r²SCAN+rVV10 gives Mg2GaAl2 (P2/m) (remark: doubtful: it includes the strain energy of another functional's geometry) a formation energy of -0.01 eV atom⁻¹.
In the lab, AlN (F-43m) shows a highest zone-centre phonon of 646 cm⁻¹ (film, infrared spectroscopic ellipsometry). r²SCAN+D3(BJ)-ATM gives AlN (#225) (remark: without LO-TO splitting) a top zone-centre optical mode of 476 cm⁻¹.
r2SCAN predicts that HfRu2In (#123) has a V/N of 16.5 Å^3/atom.
PBEsol gives SrMg2PtPb (#42) a near-Fermi-level density of states (DOS, window half-width ≈ 0.4 eV) of 0.570 states/eV per atom and a maximum phonon frequency at Γ (simulation cell) of 279.9 cm⁻¹.
PET-MAD-S 1.6 (machine-learned potential) predicts that Ag2PbTiS2Se2 (#5) has a formation energy of -0.70 eV atom⁻¹.
AM05 predicts that Y2Sc2Si2N (#139) (on the lattice of Y2Sc2Ge2N) has a near-Fermi-level density of states (DOS, window half-width ≈ 0.2 eV) of 0.799 states/eV per atom.
r2SCAN gives Hg5S4Se (#8) a calculated bandgap energy of 0.00 eV.
r2SCAN predicts that ScAlN2 (#115) (-1% biaxial strain in the (001) plane) has an a of 3.229 Å, a lattice parameter c of 4.717 Å, a density of 3.375 g cm⁻³, an average nearest-neighbor distance ⟨dNN⟩ of 1.964 Å, a distance from scandium to the closest atom in its first coordination shell of 2.079 Å and a longest Sc–neighbour distance in the first coordination sphere of 2.079 Å.
r2SCAN predicts that CdTlAsSe (#160) (on the lattice of CdInAsSe) has an average nearest-neighbor distance ⟨dNN⟩ of 2.631 Å and an average distance from the Tl site to its 4 nearest neighbors of 2.659 Å.
SCAN predicts that MgYLu2O (P4/mmm) has a formation energy of -1.28 eV atom⁻¹.
PET-OMAD-S (machine-learned potential) gives MgPtCuTl (#216) a formation energy of -0.17 eV atom⁻¹.
r²SCAN+D4 predicts that CdHg3STe3 (#38) has a V/N of 32.5 Å^3/atom.